Simulation summary

Calculations on In5YN6 (space group P31m, no. 157) with GFN1-xTB (tight binding) yield a volume of 14.3 Å³/atom.
With r2SCAN, we obtain for SeVO4F (space group C2/c) a net moment of 0.29 μB/atom.
With r2SCAN, we obtain for Na6ZnSn2 (space group C2/m, no. 12) (-1.6% (010) biaxial strain) a lattice constant a of 9.841 Å, a lattice constant b of 5.471 Å, a lattice constant c of 9.136 Å, a density of 3.005 g/cm³, a mean distance to the nearest neighbour of 2.942 Å and a shortest distance from Zn to its first shell of neighbours of 2.550 Å. In experiments on Na6ZnSn2 (C2/m), a = 10.077, b = 5.473, c = 9.316 Å (single crystal, 293 K, single-crystal X-ray diffraction, on the paper's own axes).
Calculations on Co9PtNi2 (space group P4/mmm) with PET-OMat-S (machine-learned potential) yield an elastic constant C44 of 140.5 GPa, a Poisson's ratio (Hill average) of 0.239, a longitudinal speed of sound in a polycrystal of 5.250 km/s, a transverse speed of sound in a polycrystal of 3.073 km/s and an elastic Debye temperature of 452.3 K.
With PBE+U, we obtain for CsEuI3 (space group P63/mmc) a net moment of 1.40 μB/atom.
With LDA, we obtain for GeCO4 (space group C2, no. 5) (under 7.5 GPa pressure) a calculated smallest direct gap of 3.255 eV.
With CHGNet 0.3.0 (machine-learned potential), we obtain for α-strontium manganese trioxide (space group P63/mmc, no. 194) (-3% (0001) biaxial strain) (remark: not the ground state) a volume of 11.8 Å³/atom. As measured, unstrained SrMnO3 (P63/mmc) has a volume of 11.64 Å³/atom (diffraction).
With SCAN, we obtain for MnCu7Sb4 (space group Amm2, no. 38) a net moment of 0.30 μB/atom.
With revTPSS, we obtain for LaYLu2O6 (space group Pm, no. 6) (-1% axial strain in the [100] direction) an energy relative to the unstrained cell of 2.966 meV/atom and a uniaxial stress, positive in tension of -1.671 GPa.
With r2SCAN+D3(BJ), we obtain for InGaAlP3 (space group Cm, no. 8) (+1.6% (100) biaxial strain) a calculated smallest direct gap of 1.917 eV.
Calculations on LaPt (space group Cmcm, no. 63) (lattice parameters set to LaAu values) with PBE yield a density of states within about 0.2 eV of the Fermi level of 0.783 states/eV per atom and a mean Fermi velocity of 5.162 10⁵ m/s.
Calculations on Ga2PSb (space group R-3m, no. 166) with PBEsol yield a volume of 20.1 Å³/atom.